r²SCAN run on BaAgSn (space group P-6m2) finished: avg. Fermi velocity v_F = 5.073 10⁵ m/s
r2SCAN-L run on rutile (TiO2) finished: V/N = 10 Å³ per atom; vs observed: volume = 10.38 Å³/atom (diffraction)